Simulation summary

At the PBE0@PBE level, In3Ga3P5As (P3m1) (+3% shear strain between [1-100] and [0001]) shows a calculated VBM–CBM gap of 1.38 eV.
At the PET-OMat-S (machine-learned potential) level, orthorhombic NiPdSi2 (Pmn2_1) shows an atomic volume of 13.6 Å³ per atom.
According to DFT (LDA), trigonal ZrSn3S4Se4 (P-3m1) (remark: doubtful: it includes the strain energy of another functional's geometry) has a heat of formation of -0.69 eV per atom.
According to DFT (r2SCAN), orthorhombic TiNiSi (Pnma) (+2% biaxial strain in the (001) plane, other dimensions held) has an electronic density of states near the Fermi level (within about 0.4 eV) of 0.515 states/eV per atom.
In the lab, unstrained GeS (orthorhombic layered, Pnma) shows a hole mass of 1.59 m_e (along b, 77 K, ARPES). At the rSCAN level, orthorhombic GeS (Pnma) (+1% biaxial strain in the (100) plane) shows a hole effective mass (harmonic mean over directions) of 0.502 m₀.
According to DFT-PBE, monoclinic CuKH2Te2 (Pm) (on the lattice of KNaH2Te2) has a mean nearest-neighbour distance of 1.918 Å and an average distance from the Cu site to its 10 nearest neighbors of 3.034 Å.
At the DFT-PBEsol level, wurtzite tin carbide (+1.5% biaxial strain in the (0001) plane, other dimensions held) shows an effective mass of electrons of 0.08 m₀.
At the DFT-PBEsol level, hexagonal WCrN2 (P-6m2) (-0.5% biaxial strain in the (0001) plane) (remark: doubtful) shows a half-trace of the in-plane stress tensor (compression negative) of -3.646 GPa.